Simulation summary

CaZrS2 (R-3m) by r²SCAN → volume 19.8 Å³ per atom
orthorhombic cesium hydride (Cmcm) by r²SCAN → volume 29.8 Å³ per atom [expt.: CsH (Fm-3m): volume = 32.40 Å³/atom (diffraction)]
tetragonal UCuLi2O4 (I4/mmm) by r2SCAN+U → volume 10.7 Å³ per atom
α-magnesium bismuthide (P-3m1) by r²SCAN → volume 27.9 Å³ per atom
orthorhombic Nb2LiO4 (Pmma) by r²SCAN → volume 11.2 Å³ per atom
tetragonal AcC2 (I4/mmm) by r²SCAN → volume 19.0 Å³ per atom
ilmenite silver antimonate (R-3) by r²SCAN → volume 13.8 Å³ per atom [expt.: AgSbO3 (Fd-3m): volume = 13.44 Å³/atom (298 K, diffraction)]
Ge(NH2)2 (C2/c) by r2SCAN+rVV10 → volume 9.4 Å³ per atom
monoclinic NbAuRb2S4 (P21/m) by r2SCAN+rVV10 → volume 28.9 Å³ per atom
Cs2U2O7 (C2/m) by r²SCAN → volume 19.9 Å³ per atom
monoclinic Bi3LaO4S2 (P21) by r²SCAN → volume 18.3 Å³ per atom
BaSn3 (P63/mmc) by PBE → volume 32.4 Å³ per atom [expt.: volume = 30.93 Å³/atom (120 K, diffraction)]